Calculated properties

NaY2CuSe4 in R3m by HSE06 → calculated electronic band gap 1.94 eV
TcSBr in I-4m2 by HSE06 → calculated electronic band gap 0.84 eV
Au3NbTe4 in P-3m1 by HSE06 → calculated electronic band gap 0.00 eV
BiIn2Te2 in P-3m1 by HSE06 → calculated electronic band gap 0.43 eV
O2H5Br in C2/m by r2SCAN+rVV10 → calculated electronic band gap 4.38 eV
Li3Ba2NbN4 in C2/c by r2SCANh → calculated electronic band gap 3.45 eV
Ba2PbThO6 in Fm-3m by HSE06 → calculated electronic band gap 3.96 eV
WMoTe4 in P-6m2 by r2SCAN → calculated electronic band gap 0.94 eV
ordered TlW3Te1.5S1.5 in P-62m by r2SCAN → calculated electronic band gap 0.00 eV
BaSrCeFeO6 in I-4m2 by r2SCAN → calculated electronic band gap 0.69 eV
2H-WSe2 in P63/mmc by HSE06 → calculated electronic band gap 1.89 eV [experimental value: band gap = 1.2 eV (2H)]
CsTaI6 in R-3m by r2SCAN+rVV10 → calculated electronic band gap 1.00 eV